Simulation summary

crystal	space group	theory	volume [Å³/atom]	measured
half-Heusler MgCuBi	-	r2SCAN	21	-
Ca5LaAg6	Cmmm	r2SCAN	25	-
MgZr5	Cmmm	r2SCAN	23	-
Ni2Pt3Ag	P-3m1	r2SCAN	14	-
Tl2NiIrO6	C2/m	r2SCAN+U	12	-
CsBrCl	I4/mmm	r2SCAN+rVV10	40	-
Zn3Po2Se	Cc	r2SCAN+rVV10	28	-
RbCoMnSe3	P21/m	r2SCAN	27	-
CsTl2AgCl4	Cmcm	r2SCAN+rVV10	32	-
La2Fe2P2N	C2/m	r2SCAN	18	-
Sr3Ag7Zn2	R-3m	r2SCAN	22	-
NiI3	C2/m	r2SCAN+U+rVV10	32	-
Y4RuGa	C2/c	r2SCAN	26	-
SrRhPdSnSb	P4/nmm	r2SCAN	22	-
cubic Laves phase SrPt2	-	r2SCAN	20	-
Pd2V3TeS6	P-62m	r2SCAN	17	-
Pt2Bi3Sb	P21	r2SCAN+rVV10	25	-
C24H32CdN4O14S2	P-1	r2SCAN+rVV10	10	-
Fe3Co4Ge	P4/mmm	r2SCAN	12	-
LTON	Imma	r2SCAN	12	-
Fr2Rh3O4	Fmmm	r2SCAN	22	-
Ca2PtGa	P21/m	r2SCAN	25	-
Ca3Ni2Ge7	Cmmm	r2SCAN	19	-
Y3NiRu	Pmmn	r2SCAN	23	-
USnSe4	C2/m	r2SCAN+rVV10	29	-
Ti2Mo3Si3	Ibam	r2SCAN	14	-
UHBrCl	R3m	r2SCAN+rVV10	23	-
SmMgGa	P-62m	r2SCAN	23	volume = 23.43 Å³/atom (diffraction)
Li3NdTm2Se6	C2/m	r2SCAN	23	-
CaAu6Sn2	P4/mmm	r2SCAN	22	-
Y2IrSn2	C2/m	r2SCAN	24	-
Nb2Te3	P21/m	r2SCAN	25	-